Computed values

CdYPd (P-62m) / DFT-PBEsol / elastic constant C33 96.68 GPa / elastic constant C44 35.09 GPa / Poisson's ratio (Hill average) 0.380 / longitudinal speed of sound in a polycrystal 3.929 km/s / transverse speed of sound in a polycrystal 1.728 km/s / elastic Debye temperature 210.8 K
GaN (P-6m2) / vdW-DF-C09 (remark: doubtful: it relaxed to a cell whose proportions differ from the given one's by over 8%) / elastic constant C33 62.89 GPa / elastic constant C44 24.74 GPa
In3Sc2N5 (R-3m) / DFT-PBEsol / elastic constant C33 349.9 GPa / elastic constant C44 90.78 GPa
Sc2AlN3 (P-3m1) / DFT-PBE / elastic constant C33 463.5 GPa / elastic constant C44 133.5 GPa / Poisson's ratio (Hill average) 0.222 / longitudinal speed of sound in a polycrystal 9.817 km/s / transverse speed of sound in a polycrystal 5.866 km/s / elastic Debye temperature 882.2 K
Sn2PtS6 (P-3m1) / PBE+D3(BJ) / elastic constant C33 29.99 GPa / elastic constant C44 14.43 GPa / Poisson's ratio (Hill average) 0.236
1T-hafnium disulfide (P-3m1) / vdW-DF-cx / elastic constant C33 40.96 GPa / elastic constant C44 12.50 GPa / Poisson's ratio (Hill average) 0.203
Al3NAs2 (I-4m2) / PBE+D3(BJ) / elastic constant C33 109.3 GPa / elastic constant C44 56.22 GPa / Poisson's ratio (Hill average) 0.278 / Vickers hardness (empirical estimate) 7.310 GPa / longitudinal speed of sound in a polycrystal 6.411 km/s / transverse speed of sound in a polycrystal 3.557 km/s
NaLi5Sb2 (P3m1) / DFT-r2SCAN / elastic constant C33 59.01 GPa / elastic constant C44 15.08 GPa / Poisson's ratio (Hill average) 0.190 / longitudinal speed of sound in a polycrystal 4.394 km/s / transverse speed of sound in a polycrystal 2.718 km/s / elastic Debye temperature 321.2 K
zinc oxide / DFT (LDA) / elastic constant C33 238.8 GPa / elastic constant C44 36.61 GPa; vs lab value: C33 = 218 GPa (zincite, single crystal, 298 K), C44 = 42.47 GPa
TaF5 (I4/m) / PBE+D3(BJ) / elastic constant C33 245.8 GPa / elastic constant C44 12.31 GPa / Poisson's ratio (Hill average) 0.200
HfZrS4 (P-3m1), on the lattice of HfTiS4 / PBE+D3(BJ) / elastic constant C33 81.99 GPa / elastic constant C44 20.25 GPa / Poisson's ratio (Hill average) 0.239
wurtzite gallium arsenide / WC / elastic constant C33 152.7 GPa / elastic constant C44 33.08 GPa / Poisson's ratio (Hill average) 0.258 / Vickers hardness (empirical estimate) 6.178 GPa / longitudinal speed of sound in a polycrystal 4.902 km/s / transverse speed of sound in a polycrystal 2.800 km/s; vs lab value: GaAs (F-43m): Poisson's ratio = 0.24, Vickers hardness = 6.8 GPa (load 0.5 N, 295 K), transverse speed of sound = 3.35 km/s (single crystal, 300 K, piezoelectrically active shear mode); GaAs (cubic, F-43m): longitudinal speed of sound = 5.2 km/s
In2GaAlP4 (P-42m) / DFT-PBE / elastic constant C33 104.1 GPa / elastic constant C44 49.94 GPa / Poisson's ratio (Hill average) 0.263 / Vickers hardness (empirical estimate) 5.846 GPa / longitudinal speed of sound in a polycrystal 5.503 km/s / transverse speed of sound in a polycrystal 3.119 km/s
Ta2AsP (P-6m2) / DFT-PBEsol / elastic constant C33 414.3 GPa / elastic constant C44 204.4 GPa / Drude plasma energy (mean over directions) 1.972 eV / Drude plasma energy (in the basal plane) 1.688 eV / Drude plasma energy (along c) 2.442 eV / resistivity times mean free path, ρλ (mean over directions) 55.97 10⁻¹⁶ Ω m²
In3GaH12 (R-3m) / DFT-PBEsol / elastic constant C33 64.37 GPa / elastic constant C44 19.86 GPa / Poisson's ratio (Hill average) 0.182 / longitudinal speed of sound in a polycrystal 4.475 km/s / transverse speed of sound in a polycrystal 2.790 km/s / elastic Debye temperature 366.7 K
Sc2SeTe2 (R-3m) / DFT (LDA) / elastic constant C33 66.06 GPa / elastic constant C44 22.58 GPa / Poisson's ratio (Hill average) 0.221
Sc2GaN3 (P-3m1) / DFT-PBE / elastic constant C33 408.3 GPa / elastic constant C44 85.89 GPa / Poisson's ratio (Hill average) 0.279 / longitudinal speed of sound in a polycrystal 8.141 km/s / transverse speed of sound in a polycrystal 4.510 km/s / elastic Debye temperature 673.7 K
InBP2 (R3m) / DFT-PBEsol / elastic constant C33 243.0 GPa / elastic constant C44 41.75 GPa / Poisson's ratio (Hill average) 0.286 / Vickers hardness (empirical estimate) 6.496 GPa / longitudinal speed of sound in a polycrystal 5.742 km/s / transverse speed of sound in a polycrystal 3.142 km/s
Nb2TiN3 (I4/mmm) / DFT-PBEsol / elastic constant C33 725.9 GPa / elastic constant C44 112.6 GPa / Drude plasma energy (mean over directions) 8.959 eV / Drude plasma energy (in the basal plane) 9.543 eV / Drude plasma energy (along c) 7.659 eV / resistivity times mean free path, ρλ (mean over directions) 5.169 10⁻¹⁶ Ω m²
wurtzite aluminum arsenide / RPBE+D3 / elastic constant C33 153.2 GPa / elastic constant C44 31.56 GPa
Ge9Si (I-4m2) / DFT-PBEsol / elastic constant C33 107.8 GPa / elastic constant C44 54.23 GPa / Poisson's ratio (Hill average) 0.216 / Vickers hardness (empirical estimate) 6.754 GPa / longitudinal speed of sound in a polycrystal 5.054 km/s / transverse speed of sound in a polycrystal 3.041 km/s
GaBAs2 (P-4m2) / DFT-PBE / elastic constant C33 168.3 GPa / elastic constant C44 76.26 GPa / Poisson's ratio (Hill average) 0.203 / Vickers hardness (empirical estimate) 9.712 GPa / longitudinal speed of sound in a polycrystal 5.777 km/s / transverse speed of sound in a polycrystal 3.526 km/s
SnSi7 (P-4m2) / DFT-PBE / elastic constant C33 134.3 GPa / elastic constant C44 63.60 GPa / Poisson's ratio (Hill average) 0.223 / Vickers hardness (empirical estimate) 8.152 GPa / longitudinal speed of sound in a polycrystal 7.146 km/s / transverse speed of sound in a polycrystal 4.269 km/s
CdZnSSe (R3m) / RPBE / elastic constant C33 88.29 GPa / elastic constant C44 13.04 GPa